Calculated properties

When a sheet of bismuth triselenide (under an in-plane biaxial strain of +2%) is calculated with PBE (remark: without LO-TO splitting), the maximum zone-center phonon frequency (no LO-TO splitting) is 166 cm-1.

We ran revTPSS on Pt$_{3}$PdGe$_{2}$Si$_{2}$ (Pm) (external pressure of 2 GPa) and found that its density of states within about 0.2 eV of the Fermi energy is 0.257 states/eV per atom.

When Tb$_{2}$Ni$_{3}$In$_{4}$Ga$_{5}$ (Cmcm) is calculated with PBE, the cell volume per atom is 18.4 A^3/atom.

We ran GFN1-xTB (tight binding) on HfSi$_{3}$C$_{4}$ (Pm) (external pressure of 3 GPa) (remark: doubtful: it relaxed to a cell whose proportions differ from the given one's by over 8%) and found that its cell volume per atom is 14.2 A^3/atom.

When zinc-blende GaP (F-43m) is calculated with TASK, the electron effective mass m* is 0.30 m₀. In experiments on it, the electron mass is 0.25 m_e (n-type, cyclotron mass, B along [100], pulsed-field cyclotron resonance).

We ran PBEsol on thallous chloride (Fm$\bar{3}$m) (uniaxially strained by +2.25% along [001]) and found that its mean clamped-ion dielectric constant is 4.150. In experiments on unstrained TlCl (Pm-3m), the electronic permittivity is 4.76 (293 K).

When FeCoSi$_{4}$ (Fd$\bar{3}$m) is calculated with PBE, the density of states within about 0.4 eV of the Fermi energy is 0.572 states/eV per atom and the energy relative to the ordered R$\bar{3}$m structure is 0.469 meV per atom.

We ran PBE on cubic zirconium oxide (external pressure of 3 GPa) and found that its hole conductivity effective mass (directional harmonic mean) is 0.709 m₀.

When Sr$_{2}$MnS$_{3}$O$_{9}$ (P$\bar{1}$) is calculated with PBE+U, the lattice parameter along the a axis is 7.596 Å, the lattice parameter b is 7.761 Å and the cell length c is 8.705 Å.

We ran r²SCAN on wurtzite BeTe (P63mc) and found that its isotropic shear modulus μ (Hill approximation) is 42.22 GPa, its E$_{Hill}$ is 102.5 GPa, its c$_{11}$ is 120.8 GPa, its c$_{12}$ is 34.49 GPa and its c$_{13}$ is 21.54 GPa.

We ran SevenNet-l3i5 (machine-learned potential) on Ru$_{2}$IrAg (C2/m) (remark: without LO-TO splitting) and found that its maximum zone-center phonon frequency (no LO-TO splitting) is 201 cm-1.

When Pb$_{2}$GaNbO$_{6}$ (P4/mmm) (under biaxial strain of +1% in the (100) plane) is calculated with PBEsol (remark: doubtful), the electron effective mass m* is 0.41 m₀.

We ran LDA on Ge$_{2}$ZrSiO$_{6}$ (Pmm2) (remark: doubtful: it includes the strain energy of another functional's geometry) and found that its formation energy from the elements is -2.41 eV per atom.

When alpha-tantalum hemicarbide (external pressure of 10 GPa) is calculated with PBE, the volume strain ε$_{V}$ is -3.514 %.

When Co$_{3}$Si$_{2}$ (P$\bar{6}$m2) is calculated with WC, the theoretical bandgap is 0.00 eV.

We ran HSEsol on MgAl$_{2}$HfO$_{6}$ (P4/mmm) and found that its theoretical bandgap is 3.66 eV.

We ran r²SCAN on TiNiCuZn (P4mm) and found that its density of states within about 0.2 eV of the Fermi energy is 0.649 states/eV per atom and its ⟨v$_{F}$⟩ is 3.438 10⁵ m/s.

When Ga$_{2}$AlN$_{3}$ (I$\bar{4}$m2) (applied [100]–[001] shear of +4.5%) is calculated with HSE06@PBE, the theoretical bandgap is 3.61 eV. Measurements on Ga2AlN3 (alloy, P63mc) find a band gap of 4.09 eV (film, photoluminescence peak).

We ran GFN1-xTB (tight binding) on Ga3AlIn2N6 (P31m) and found that its c$_{44}$ is 33.86 GPa, its Poisson's ratio (Hill) is 0.301, its H$_{V}$ (empirical estimate) is 6.300 GPa, its longitudinal sound speed in the polycrystalline material is 5.208 km s⁻¹, its aggregate shear-wave velocity V$_{S}$ is 2.779 km s⁻¹ and its θ$_{D}$ from the mean sound velocity is 382.7 K.

We ran PBE on AgCuTa$_{2}$O$_{6}$ (R32) and found that its theoretical smallest direct gap is 0.808 eV.

When Co4GeSi (P-6m2) is calculated with r²SCAN (remark: doubtful: it includes the strain energy of another functional's geometry), the formation energy from the elements is -0.03 eV per atom.

When Cs$_{2}$AuPCl$_{6}$ (P4/mmm) is calculated with PET-OMAD-S (machine-learned potential) (remark: without LO-TO splitting), the maximum zone-center phonon frequency (no LO-TO splitting) is 280 cm-1.

We ran GFN1-xTB (tight binding) on In$_{6}$P$_{5}$As (P3m1) and found that its cell volume per atom is 26.9 A^3/atom.

When Sc$_{5}$CoSb$_{3}$ (P6$_{3}$/mcm) is calculated with PBE, the formation energy from the elements is -0.75 eV per atom.